AuCo₂Sn [P6̄m2], spins antiparallel between neighbouring (101̄0) planes; GGA-PBEsol; near-Fermi-level density of states (DOS, window half-width ≈ 0.4 eV): 1.143 states/eV per atom; largest atomic spin magnetic moment: 1.132 Bohr magnetons; energy relative to the ferromagnetically initialized state: 6.60 meV per Co atom
Sr₅Sb₃O₁₂ [P1̄], uniaxially strained by +0.8% along [010]; GGA-PBE; near-Fermi-level density of states (DOS, window half-width ≈ 0.4 eV): 0.097 states/eV per atom; strain energy: 0.348 meV per atom; uniaxial stress σ (positive in tension): 1.052 GPa
TaWTi2N4 [P3m1], +1.6% uniaxial strain along [0001]; vdW-DF-cx; near-Fermi-level density of states (DOS, window half-width ≈ 0.4 eV): 0.399 states/eV per atom
VNbSe₄ [P2₁/c], FM ordering; rev-vdW-DF2; near-Fermi-level density of states (DOS, window half-width ≈ 0.4 eV): 0.623 states/eV per atom; degree of spin polarisation around E_F: 23.20 %; largest atomic spin magnetic moment: 1.305 Bohr magnetons
Zr₅HfN₆ [Pmmm]; GGA-PBEsol; near-Fermi-level density of states (DOS, window half-width ≈ 0.4 eV): 0.309 states/eV per atom
Ge₅C₇ [P3m1], at p = 4 GPa; r²SCAN+rVV10; near-Fermi-level density of states (DOS, window half-width ≈ 0.4 eV): 0.138 states/eV per atom
TaNb₅C₆ [P6̄], under biaxial strain of -2% in the (0001) plane; GGA-PBE (remark: doubtful: the cell's symmetry or starting geometry may have kept it from a lower structure); near-Fermi-level density of states (DOS, window half-width ≈ 0.4 eV): 0.544 states/eV per atom
Hf3WSi2 [C2], on the lattice of Ta3WSi2; DFT-LDA; near-Fermi-level density of states (DOS, window half-width ≈ 0.4 eV): 0.509 states/eV per atom
IrIn₆Si₂O₈ [Fm3̄m], under biaxial strain of -1.2% in the (001) plane; GGA-PBE (remark: doubtful); near-Fermi-level density of states (DOS, window half-width ≈ 0.4 eV): 0.140 states/eV per atom
WZrS2Te2 [Pm], +2.4% uniaxial strain along [010]; PBE+D3(BJ); near-Fermi-level density of states (DOS, window half-width ≈ 0.4 eV): 0.335 states/eV per atom; strain energy: 3.955 meV per atom; uniaxial stress σ (positive in tension): 2.150 GPa
AuGaTe2 [P-6m2]; PBE+D3; near-Fermi-level density of states (DOS, window half-width ≈ 0.4 eV): 0.478 states/eV per atom
ThCr2Si2-type LaCo₂P₂, spins antiparallel between neighbouring (100) planes; AM05; near-Fermi-level density of states (DOS, window half-width ≈ 0.4 eV): 0.795 states/eV per atom; largest atomic spin magnetic moment: 0.000 Bohr magnetons; energy relative to the ferromagnetically initialized state: 0.02 meV per Co atom; vs observed: LaCo2P2 (tetragonal, I4/mmm): ordered moment 0.4 μB (for Co)
NbTi3O8 [C2/m], -2.4% biaxial strain in the (001) plane; GGA-PBE (remark: doubtful: the average over energy may be far from the value at the Fermi level itself, and can even change the other way); near-Fermi-level density of states (DOS, window half-width ≈ 0.4 eV): 0.345 states/eV per atom
V5B2Si [I4/mcm], +0.8% biaxial strain in the (100) plane; r²SCAN; near-Fermi-level density of states (DOS, window half-width ≈ 0.4 eV): 0.435 states/eV per atom; strain energy: 2.324 meV per atom; ⟨σ_∥⟩ (tension positive): 4.221 GPa
Pd6Si2Ge [P-62c]; GGA-PBEsol; near-Fermi-level density of states (DOS, window half-width ≈ 0.4 eV): 0.210 states/eV per atom; energy relative to the P6̄ ordering: 5.159 meV per atom
Hf₃Nb₂O₁₀ [I4/mmm]; rSCAN; near-Fermi-level density of states (DOS, window half-width ≈ 0.4 eV): 0.555 states/eV per atom
Zr4AlN3 [P63/mmc]; GGA-PBE; near-Fermi-level density of states (DOS, window half-width ≈ 0.4 eV): 0.272 states/eV per atom
W3Mo5N8 [P3m1], +3% biaxial strain in the (0001) plane; GGA-PBEsol (remark: doubtful: the average over energy may be far from the value at the Fermi level itself, and can even change the other way); near-Fermi-level density of states (DOS, window half-width ≈ 0.4 eV): 0.387 states/eV per atom
Fe5CdO8 [F-43m]; rSCAN; near-Fermi-level density of states (DOS, window half-width ≈ 0.4 eV): 0.317 states/eV per atom; degree of spin polarisation around E_F: -64.28 %; largest atomic spin magnetic moment: 3.944 Bohr magnetons
VN [P6₃/mmc]; r²SCAN; near-Fermi-level density of states (DOS, window half-width ≈ 0.4 eV): 0.445 states/eV per atom
V2WN3 [P-62c]; GGA-PBEsol (remark: doubtful); near-Fermi-level density of states (DOS, window half-width ≈ 0.4 eV): 0.362 states/eV per atom
ZrVTa2Ti2C6 [P3m1], -1% biaxial strain in the (0001) plane; GGA-PBEsol; near-Fermi-level density of states (DOS, window half-width ≈ 0.4 eV): 0.308 states/eV per atom; strain energy: 3.937 meV per atom; ⟨σ_∥⟩ (tension positive): -6.106 GPa
MnB₂ [P6/mmm], under biaxial strain of -0.8% in the (0001) plane; GGA-PBEsol; near-Fermi-level density of states (DOS, window half-width ≈ 0.4 eV): 0.265 states/eV per atom; largest atomic spin magnetic moment: 2.091 Bohr magnetons; strain energy: 1.962 meV per atom; ⟨σ_∥⟩ (tension positive): -5.101 GPa; vs observed: unstrained MnB2 (P6/mmm): ordered moment 2.6 μB (powder, for Mn, neutron diffraction)
Cd4Pd3AuPb4 [C222]; r²SCAN; near-Fermi-level density of states (DOS, window half-width ≈ 0.4 eV): 0.400 states/eV per atom